{"formula": "HfTiSnSiO8", "sg": "#119", "case": "at 16 GPa", "xc": "DFT-PBEsol", "remark": "doubtful", "CBM effective mass [m0]": 1.92}
{"formula": "Na6GeS", "sg": "#187", "xc": "DFT-PBEsol", "near-Fermi-level density of states (DOS, window half-width ≈ 0.2 eV) [states/eV per atom]": 0.277}
{"formula": "Sn2Si4C5Ge", "sg": "#156", "case": "+2.4% biaxial strain in the (10-10) plane", "xc": "DFT-PBEsol", "computed electronic band gap [eV]": 0.0}
{"formula": "SnSi5C6", "sg": "#156", "xc": "DFT (r2SCAN)", "E_form [eV per atom]": -0.1}
{"formula": "SiGe", "sg": "#119", "case": "+3% uniaxial strain along [110], other dimensions held", "xc": "GW (G0W0 from PBE)", "computed direct gap E_g,dir [eV]": 0.896}
{"formula": "platinum palladium nickel silicide Pt2PdNiSi4", "sg": "#6", "xc": "DFT (LDA)", "remark": "doubtful: it includes the strain energy of another functional's geometry", "E_form [eV per atom]": -0.6}
{"formula": "Pb2SSe", "sg": "#166", "xc": "DFT (LDA)", "E_form [eV per atom]": -0.6}
{"formula": "cubic strontium difluoride", "xc": "DFT (r2SCAN)", "E_form [eV per atom]": -4.2, "measured": "formation enthalpy -1217 kJ/mol (fluorite)"}
{"formula": "intermetallic CoRhPt2Cu2", "sg": "#25", "xc": "DFT-PBE", "computed electronic band gap [eV]": 0.0}
{"formula": "Ge4Se3S", "sg": "Cmc21", "xc": "rev-vdW-DF2", "CBM effective mass [m0]": 0.23}
{"formula": "tin molybdenum sulfide SnMoS4", "sg": "#156", "xc": "rev-vdW-DF2", "E_form [eV per atom]": -0.5}
{"formula": "cobalt nickel silicide Co3Ni2Si10", "sg": "#166", "case": "-2% uniaxial strain along [1-100]", "xc": "DFT-PBEsol", "near-Fermi-level density of states (DOS, window half-width ≈ 0.4 eV) [states/eV per atom]": 0.231, "energy difference ΔE with respect to the unstrained lattice [meV atom⁻¹]": 3.345, "tension-positive uniaxial stress [GPa]": -4.348}
{"formula": "zinc blende boron monophosphide", "xc": "rSCAN", "atomic volume [A^3/atom]": 12, "measured": "volume 11.77 Å³/atom (diffraction)"}
{"formula": "caesium dichloroiodide (CsICl2)", "sg": "#166", "case": "+3% shear strain between [0001] and [1-100]", "xc": "MACE-MPA-0 (machine-learned potential)", "energy difference ΔE with respect to the unstrained lattice [meV atom⁻¹]": 0.417, "stress in shear [GPa]": 0.113}
{"formula": "calcium magnesium germanide CaMgGe", "sg": "#216", "xc": "DFT-PBE", "CBM effective mass [m0]": 0.34}
{"formula": "silver gallium vanadium oxide AgGaVO4", "sg": "#74", "xc": "PBE+U", "net magnetic moment μ [Bohr magnetons per atom]": 0.0}
{"formula": "NiAs-type titanium monoantimonide", "case": "+2% uniaxial strain along [0001]", "xc": "AM05", "near-Fermi-level density of states (DOS, window half-width ≈ 0.2 eV) [states/eV per atom]": 0.933, "Fermi-surface average of v_F [10⁵ m/s]": 2.562}
{"formula": "L12 CuNi3", "case": "at 8 GPa", "xc": "DFT (LDA)", "softest optical mode frequency at q = 0 (negative if unstable) [cm-1]": 228.0}
{"formula": "NaCa4AsO3", "sg": "#187", "xc": "revTPSS", "CBM effective mass [m0]": 0.34}
{"formula": "cuprite dicopper oxide", "case": "+3% uniaxial strain along [111]", "xc": "GW (G0W0 from LDA)", "computed direct gap E_g,dir [eV]": 1.319, "measured": "unstrained Cu2O (Pn-3m): band gap 2.2 eV (direct)"}
{"formula": "indium gallium aluminum antimonide InGa3Al2Sb6", "sg": "#156", "xc": "DFT-PBE", "atomic volume [A^3/atom]": 31}
{"formula": "VSeO4", "sg": "P21/c", "case": "spins alternating (010) planes", "xc": "DFT-PBEsol", "net magnetic moment μ [Bohr magnetons per atom]": 0.0}
{"formula": "B4PAs2Sb", "sg": "#25", "xc": "PBE0@PBE", "computed electronic band gap [eV]": 2.0}
{"formula": "magnesium zinc oxide MgZnO2", "sg": "#166", "case": "-1.6% uniaxial strain along [1-100]", "xc": "rigid-ion Morse (force field)", "atomic volume [A^3/atom]": 9}
{"formula": "SnSiO4", "sg": "#65", "case": "-1% biaxial strain in the (001) plane", "xc": "rigid-ion Morse (force field)", "atomic volume [A^3/atom]": 10}
{"formula": "zinc blende carborundum", "xc": "MACE-MPA-0 (machine-learned potential)", "total-energy difference E − E_P3m1 [meV atom⁻¹]": -1.07}
{"formula": "Cd2SbI", "sg": "#123", "xc": "PET-MAD-S 1.6 (machine-learned potential)", "compression modulus [GPa]": 39}
{"formula": "C15 ZrV2", "sg": "Fd-3m", "xc": "AM05", "atomic volume [A^3/atom]": 16, "measured": "volume 17.15 Å³/atom (diffraction)"}
{"formula": "AlBNSb", "sg": "P3m1", "xc": "revTPSS", "remark": "doubtful: it includes the strain energy of another functional's geometry", "E_form [eV per atom]": 0.1}
{"formula": "cubic vanadium mononitride", "xc": "WC", "remark": "doubtful: it includes the strain energy of another functional's geometry", "E_form [eV per atom]": -1.2, "measured": "formation enthalpy -218 kJ/mol (face centred cubic)"}
{"formula": "hafnium titanium oxide HfTi3O8", "sg": "#3", "case": "+2% biaxial strain in the (001) plane", "xc": "DFT-PBEsol", "atomic volume [A^3/atom]": 11}
{"formula": "hafnium zirconium oxide HfZr3O8", "sg": "#25", "xc": "HSE06+D3(BJ)", "computed direct gap E_g,dir [eV]": 5.862}